PBEsol run on SrNiS3 (space group P63/mmc) finished: E_f = -0.92 eV atom⁻¹
HSE06 run on Ca₃Mg₅C₁₆ (space group Fmmm, orthorhombic) finished: E_f = 0.25 eV atom⁻¹
PET-OMAD-S+D3(BJ) (machine-learned potential) run on BiBr3 (space group R-3) finished: E_f = -0.99 eV atom⁻¹; vs experiment: BiBr3 (P21/c): formation enthalpy -276 kJ/mol, or -0.715 eV per atom (at 298 K)
r2SCAN+D3(BJ) run on Hf3Zr2S2Se8 (space group Cm) finished: E_f = -1.63 eV atom⁻¹